Simulation summary

Q: What does DFT-PBEsol give for TiHfO4 (Cmmm, #65) (+1.6% (001) biaxial strain, out-of-plane dimension fixed)?
A: The conduction-band effective mass is 0.99 m_0.

Task: estimate the PET-OMat-S (machine-learned potential) result for InGaPAs (R3m) (remark: without LO-TO splitting).
Answer: highest optical phonon frequency at Γ 304 1/cm

Q: What does RPBE give for Cu2InAlO4 (P-3m1, #164)?
A: The volume is 12.5 Å³/atom.

Q: What does DFT-PBEsol give for Pt2SbAs (P-6m2, #187) (+2% (0001) biaxial strain)?
A: The average Fermi velocity is 7.340 10⁵ m/s, the E_strained − E_unstrained is 11.15 meV per atom and the average in-plane normal stress (+ tensile, − compressive) is 4.582 GPa.

Q: What does DFT-r2SCAN give for Pb3ZnS3Se (Pm)?
A: The calculated minimum direct band gap is 1.778 eV.

Q: What does DFT-PBEsol give for Ti10CuSn6 (P-31m, #162) ([1-100], [11-20] shear strain component = +4.5%)?
A: The mean nearest-neighbour distance is 2.640 Å, the smallest first-neighbour distance of tin is 2.704 Å and the maximum first-shell Sn–neighbour separation r_max is 3.450 Å.

Task: estimate the DFT-HSE06 result for Sc2Ge2Te5 (P-3m1, #164) (-2.4% (0001) biaxial strain).
Answer: calculated minimum direct band gap 1.045 eV

Task: estimate the DFT-PBE result for SnGeSi4N8 (Pm, #6) (-3% (001) biaxial strain, out-of-plane dimension fixed).
Answer: conduction-band effective mass 0.50 m_0

Task: estimate the DFT-PBE result for a sheet of HfZrAs2I2 (remark: doubtful).
Answer: electron affinity χ 3.60 eV

Task: estimate the WC result for TlAuBi2 (P4/mmm, #123).
Answer: calculated E_g 0.00 eV

Q: What does DFT-PBE give for rock-salt CeS?
A: The theoretical density is 6.216 g/cc, the mean nearest-neighbour distance is 2.844 Å, the cell parameter a is 5.687 Å and the mean bond length between the Ce site and its 6 nearest neighbours is 2.844 Å.
In experiments on it, the density is 5.9 g/cm³ (cubic, 293 K) and a = 5.778 Å.

Task: estimate the DFT-PBE result for a freestanding sheet of WMoSe4.
Answer: mean 2D Young's modulus 109.5 N/m

Task: estimate the DFT-r2SCAN result for Pb4S3Se (Pmmm) (-3.6% biaxial strain in the (001) plane, other dimensions held).
Answer: mean nearest-neighbour distance 2.906 Å, smallest first-neighbour distance of sulfur 2.906 Å and maximum first-shell S–neighbour separation r_max 2.967 Å

Task: estimate the PBE+D3(BJ) result for MgP2TiTe6 (C2, #5) (remark: not the ground state).
Answer: formation energy from the elements -0.25 eV per atom

Task: estimate the DFT-r2SCAN result for MgZnHfSnO6 (R3, #146) (+1.2% uniaxial strain parallel to [0001]).
Answer: volume 11.4 Å³/atom

Task: estimate the MACE-MPA-0 (machine-learned potential) result for Ta4VCr2N7 (C2/m, #12).
Answer: isotropic shear modulus μ (Hill approximation) 60.38 GPa, VRH Young's modulus 166.6 GPa, VRH Poisson's ratio 0.379, longitudinal sound velocity v_l (polycrystalline) 5.151 km/s, polycrystalline shear wave velocity 2.272 km/s and Debye temperature derived from elastic moduli 355.5 K

Task: estimate the DFT-PBE result for Cs3RbCl4 (Cmmm) (+2% uniaxial strain along [010]).
Answer: cell parameter a 8.278 Å, lattice constant b 16.93 Å, length of lattice vector c 4.136 Å, theoretical density 3.588 g/cc, mean nearest-neighbour distance 3.575 Å and smallest first-neighbour distance of chlorine 3.556 Å

Q: What does DFT-PBEsol give for PbZrO3 (Amm2, #38) (+1.5% uniaxial strain parallel to [010])?
A: The calculated minimum direct band gap is 2.831 eV.

Q: What does vdW-DF give for MnTiO2Br2 (Pmm2, #25) (+2% (001) biaxial strain, out-of-plane dimension fixed)?
A: The maximum site-projected spin moment is 4.464 μ_B.

Q: What does DFT-PBEsol give for VWCN (R3m, #160) (-2% uniaxial strain parallel to [0001])?
A: The mean density of states in a window of roughly ±0.2 eV centred on E_F is 0.467 states/eV per atom, the average Fermi velocity is 4.440 10⁵ m/s, the E_strained − E_unstrained is 4.547 meV per atom and the uniaxial stress (tension positive) is -7.339 GPa.

Q: What does HSE06@PBE give for KSrCO3F (P-6m2, #187) (constrained to the KCaCO3F lattice)?
A: The calculated E_g is 6.33 eV.
As measured, unstrained KSrCO3F (P-6m2) has an optical gap of 6.36 eV (single crystal, UV transmission cut-off wavelength).

Q: What does r2SCAN+D3(BJ) give for GeC (P3m1) (-4.5% biaxial strain in the (0001) plane)?
A: The calculated minimum direct band gap is 3.828 eV.

Task: estimate the MACE-MPA-0+D3(BJ) (machine-learned potential) result for BaCaTi2O6 (I4mm, #107) (remark: doubtful: it relaxed to a cell whose proportions differ from the given one's by over 8%).
Answer: volume 12.5 Å³/atom

Task: estimate the r2SCAN+rVV10 result for cubic LaCoO3 (Pm-3m) (at 5 GPa).
Answer: mean density of states in a window of roughly ±0.2 eV centred on E_F 0.804 states/eV per atom and DOS spin polarization near E_F -80.76 %

Task: estimate the DFT-PBE result for TiAlC2 (P4/mmm).
Answer: calculated E_g 0.00 eV

Q: What does GFN1-xTB (tight binding) give for GaAs?
A: The isotropic shear modulus μ (Hill approximation) is 29.63 GPa, the VRH Young's modulus is 75.55 GPa, the elastic stiffness c11 is 83.75 GPa, the elastic stiffness c12 is 42.11 GPa, the elastic stiffness c44 is 37.53 GPa and the VRH Poisson's ratio is 0.275.
In experiments on GaAs (F-43m), the shear modulus is 46.6 GPa, the Young's modulus is 117 GPa, the C11 is 119.04 GPa (zincblende, single crystal, 298 K, adiabatic), the C12 is 56.6 GPa (zincblende), the C44 is 59.4 GPa (zinc blende, 300 K) and the Poisson's ratio is 0.29 (sphalerite).

Task: estimate the Buckingham (force field) result for TiO2(B) (C2/m, #12) (external pressure of 2 GPa).
Answer: volume 11.8 Å³/atom
In the lab, TiO2 (P42/mnm) at ambient pressure shows a volume of 10.39 Å³/atom (diffraction).

Q: What does DFT-PBEsol give for a freestanding sheet of PbCdBr4?
A: The cell parameter a is 4.120 Å, the lattice constant b is 7.325 Å, the mean nearest-neighbour distance is 2.818 Å, the thickness between the outermost atoms is 3.297 Å, the smallest first-neighbour distance of bromine is 2.769 Å and the maximum first-shell Br–neighbour separation r_max is 3.015 Å.

Q: What does DFT-PBEsol give for Hf2TaNi2Si3 (Cm, #8) (-2.4% (001) biaxial strain, out-of-plane dimension fixed)?
A: The mean nearest-neighbour distance is 2.372 Å, the smallest first-neighbour distance of tantalum is 2.592 Å and the maximum first-shell Ta–neighbour separation r_max is 3.382 Å.

Task: estimate the r2SCAN+D3(BJ) result for K2SnBrClI4 (I4mm, #107).
Answer: volume 37.6 Å³/atom

Task: estimate the PBE+D3(BJ) result for Sn4SiSe10 (P-3m1).
Answer: calculated minimum direct band gap 0.709 eV

Q: What does GFN1-xTB (tight binding) give for WMoS4 (P-3m1, #164) (remark: doubtful: it relaxed to a cell whose proportions differ from the given one's by over 8%)?
A: The volume is 17.3 Å³/atom.